Crystal, Space group, System, Method, Remark, Result, observed
La2PtNi3, #166, -, r²SCAN+rVV10, -, volume 17 Å^3/atom, -
Cu2MoCl6, R-3, -, r²SCAN+rVV10, -, density of states within about 0.2 eV of the Fermi energy 0.490 states/eV per atom; spin polarization around the Fermi energy 99.95 %; largest local magnetic moment (spin contribution) 2.033 Bohr magnetons, -
rock-salt TaC, Fm-3m, +1.6% biaxial strain in the (001) plane, rVV10, -, volume 12 Å^3/atom, unstrained TaC (Fm-3m): volume 11.04 Å³/atom (diffraction)
La2TaNbO8, #2, -, B3PW91, -, theoretical direct band gap 5.535 eV, -
SrRuSn3, #107, -, SCAN+rVV10, doubtful: it includes the strain energy of another functional's geometry, formation enthalpy -0.4 eV per atom, -
selenium(IV) oxide (SeO2), #19, at 3 GPa, HSE06+D3, -, first-shell O bond distance (max.) 1.839 angstrom; volume strain εV -11.29 %, -
Na2Mg2AsP, #115, on the lattice of Na2Cd2AsP, vdW-DF-C09, -, hole conductivity effective mass (directional harmonic mean) 0.284 m_e, -
Hf2PdS6, P-1, -, DFT-LDA, doubtful, hole conductivity effective mass (directional harmonic mean) 1.002 m_e, -
Cr2ZrTiN4, #12, spins parallel, HSE06 hybrid DFT, -, theoretical E_gap 0.0 eV, -
Mg5OSe4, #71, -, HSE06 hybrid DFT, -, theoretical direct band gap 2.312 eV; hole conductivity effective mass (directional harmonic mean) 0.464 m_e, -
Li3AuI4, #38, -, PET-OMat-S (machine-learned potential), -, volume 34 Å^3/atom, -
HfTiPd2Ni2Al2, Pmn21, +1% biaxial strain in the (001) plane, PET-MAD-S 1.6 (machine-learned potential), -, energy difference ΔE with respect to the unstrained lattice 0.787 meV per atom; average in-plane stress (tensile positive) 0.805 GPa, -